Calculated properties

Crystal; Symmetry; System; Theory; Remark; Volume [Å3/atom]; expt.
copper selenide Cu₂Se; Pn3̄m, #224; at 4.5 GPa; PBE; -; 22; Cu2Se (F-43m) at ambient pressure: volume 16.60 Å³/atom (diffraction)
costibite (CoSbS); -; -2% biaxial strain in the (100) plane; PET-OMat-S (machine-learned potential); -; 17; unstrained CoSbS (Pmn21): volume 17.15 Å³/atom (diffraction)
zinc ruthenium phosphide ZnRuP₂; R3m, #160; -; PBEsol; -; 18; -
antifluorite Rb₂S; Fm3̄m, #225; -; LDA; -; 36; volume 37.31 Å³/atom (diffraction)
L12 PtFe₃; Pm3̄m, #221; -; PET-OMat-S (machine-learned potential); -; 13; volume 14.49 Å³/atom (diffraction)
ZrGeSiO6; P2; -; rigid-ion Morse (force field); -; 19; -
Na₂AgSbO₄; P6̄m2, #187; -; SevenNet-0 (machine-learned potential); -; 16; -
TaIrCo2; P4/mmm; -; LDA; -; 12; -
ordered InTe₀.₇₅S₀.₂₅; Cmmm, #65; -; PET-MAD-S 1.6 (machine-learned potential); -; 32; -
Sr-Ca-Cd-Bi compound SrCaCd₄Bi₄; P2/m, #10; +1.5% biaxial strain in the (001) plane; PBEsol; -; 31; -
calcium cadmium cobalt oxide CaCdCo₄O₈; F4̄3m, #216; -2% biaxial strain in the (001) plane; PBE; -; 11; -
magnesium zinc oxide MgZn₂O₃; P3m1, #156; P3m1 order with 33% unlike pairs; MACE-MPA-0 (machine-learned potential); -; 12; -
titanium molybdenum carbide TiMoC; I4̄m2, #119; +1% biaxial strain in the (001) plane; PBE; -; 13; -
Gd-La-Ag-Sn compound GdLaAg₄Sn₄; P4mm, #99; -; PBEsol; -; 23; -
Mg₆S₃SeTe₂; Pmm2, #25; -; LDA; -; 26; -
barium aluminum silicide BaAlSi; P6̄m2, #187; -0.5% biaxial strain in the (0001) plane; PET-OMAD-S (machine-learned potential); -; 27; -
titanium tantalum oxide TiTaO₄; R3̄m, #166; -; PBEsol; -; 10; -
BaMgOS; Cmcm; -; MACE-MPA-0 (machine-learned potential); -; 21; -
10H-ZnS; -; +1.2% uniaxial strain along [0001]; SevenNet-0 (machine-learned potential); -; 20; unstrained ZnS (10-layer polytype, P63mc): volume 19.76 Å³/atom (diffraction)
ordered Ga₁.₅Al₀.₅O₃; R3, #146; +1% biaxial strain in the (0001) plane; LDA; -; 9; -
IrPtSi2; P21/m; -2.4% biaxial strain in the (001) plane; PET-OMat-S (machine-learned potential); -; 15; -
SnSi5C4Ge2; P3m1; -1.2% uniaxial strain along [1-100]; GFN1-xTB (tight binding); -; 15; -
Ba3ZrTi2O9; Pmm2; -2% uniaxial strain along [001]; PBEsol; -; 13; -
Bi₃SbTe₆; R3̄m, #166; -; PET-OMat-S+D3(BJ) (machine-learned potential); -; 33; -
zinc indium aluminum oxide Zn₃InAlO₆; R3m, #160; -3.6% uniaxial strain along [1-100]; PET-OMat-S (machine-learned potential); -; 12; -
ZrNF; F-43m; -0.5% uniaxial strain along [001]; PBEsol; -; 11; -
ZrGe₂SiO₈; Cmm2, #35; -; LDA; -; 10; -
ordered Ge₀.₅Si₀.₅O₂; Pc, #7; +0.5% uniaxial strain along [010]; CHGNet 0.3.0+D3(BJ) (machine-learned potential); -; 14; -
SnPb₃C₂Ge₂; P3m1, #156; -; PET-OMat-S (machine-learned potential); -; 25; -
Si₂CGe; P3m1, #156; at 8 GPa; CHGNet 0.3.0 (machine-learned potential); doubtful: it relaxed to a cell whose proportions differ from the given one's by over 8%; 13; -
titanium zinc tin nitride Ti₄ZnSnN₂; P6̄m2, #187; +0.5% biaxial strain in the (0001) plane; LDA; -; 13; -
Sn₂OH₂; C2/m, #12; +0.75% biaxial strain in the (010) plane; rev-vdW-DF2; -; 17; -